When Ca2NiPtIn4 (Amm2) is calculated with DFT-HSE06, the computed E_gap is 0.00 eV. We ran DFT-r2SCAN on tetragonal ScHf2NbO8 (No. 82) and found that its computed E_gap is 3.68 eV. We ran evGW@r2SCAN on Hg2Be2SSe3 (P3m1) (on the lattice of Cd2Be2SSe3) and found that its computed E_gap is 1.00 eV. We ran r2SCAN+SOC on orthorhombic TaRh5 (No. 65) and found that its computed E_gap is 0.00 eV. We ran DFT-HSE06 on rhombohedral SrAu2Zn (No. 166) and found that its computed E_gap is 0.00 eV. We ran HISS+SOC on trigonal TaNbSi3C5 (No. 156) (pressurized to 4.5 GPa) and found that its computed E_gap is 0.00 eV. We ran DFT-HSE06 on monoclinic Ag10InSn (No. 12) (+1.5% equibiaxial strain in (001)) and found that its computed E_gap is 0.00 eV. When monoclinic ZrPtSSe3 (No. 6) is calculated with HSE06+D3(BJ), the computed E_gap is 0.76 eV. We ran evGW0@r2SCAN on trigonal Rb2AgRhH6 (No. 164) and found that its computed E_gap is 4.56 eV. When tetragonal Ba2Hg (No. 139) is calculated with HISS, the computed E_gap is 0.00 eV. When rhombohedral Ag5Sn (No. 155) (+2.4% equibiaxial strain in (10-10)) is calculated with DFT-r2SCAN, the computed E_gap is 0.00 eV. We ran evGW0@PBEsol on rhombohedral Li2TlAsI6 (No. 148) and found that its computed E_gap is 3.04 eV. We ran HISS on orthorhombic InGa2P3 (No. 25) and found that its computed E_gap is 2.39 eV. We ran HSEsol on orthorhombic MgSiN2 (Pna21) and found that its computed E_gap is 5.47 eV. Experiment gives it a band gap of 5.6 eV (wurtzite-type superstructure, orthorhombic, powder, X-ray absorption and emission spectroscopy). We ran DFT (LDA) on rhombohedral Pb5S2Se2Te (No. 160) and found that its computed E_gap is 0.43 eV. When rhombohedral CaMgAsCl (No. 166) is calculated with rVV10, the computed E_gap is 1.90 eV. When hexagonal YNi3Zn2 (No. 191) is calculated with DFT-HSE06, the computed E_gap is 0.00 eV. When trigonal Ta5WCN5 (No. 156) is calculated with DFT-r2SCAN, the computed E_gap is 0.00 eV. When Hf2Ta3MoC6 (P-3m1) is calculated with DFT (LDA), the computed E_gap is 0.00 eV. We ran DFT-PBEsol on cubic La4Se3S (No. 221) and found that its computed E_gap is 0.00 eV. When rhombohedral Rb3AuC4N4 (No. 161) (same cell size and shape as K3AuC4N4) is calculated with GW (G0W0 from r2SCAN), the computed E_gap is 6.78 eV. When tetragonal In2B3N5 (No. 119) is calculated with DFT-HSE06, the computed E_gap is 1.79 eV. When monoclinic CoBr3 (cobalt(III) bromide) (No. 12) (same cell size and shape as IrBr3) is calculated with rVV10, the computed E_gap is 0.61 eV. When InSbS (C2/m) is calculated with HSE06+D3(BJ), the computed E_gap is 1.26 eV. When orthorhombic chromium monoboride (applied [001]–[010] shear of +1.5%) is calculated with r2SCAN-L, the computed E_gap is 0.00 eV. In the lab, unstrained CrB (orthorhombic, Bf type, Cmcm) shows a band gap of 0 eV (metallic, no gap). We ran HSE12s on SbInO3 (R3c) (remark: doubtful) and found that its computed E_gap is 4.42 eV. When monoclinic GaB3As3Sb (No. 8) is calculated with DFT (LDA), the computed E_gap is 0.00 eV. When trigonal Ca2CuZn6 (No. 164) is calculated with SOGGA, the computed E_gap is 0.00 eV. When Nb5W (C2/m) is calculated with r2SCAN+D3(BJ), the computed E_gap is 0.00 eV. When tetragonal Li4IClBr2 (No. 82) is calculated with r2SCAN+D3(BJ)-ATM, the computed E_gap is 5.17 eV. We ran DFT-HSE06 on MnRh2Al (Fm-3m) and found that its computed E_gap is 0.00 eV. We ran DFT-HSE06 on tetragonal Mg2PdNi (No. 123) and found that its computed E_gap is 0.00 eV.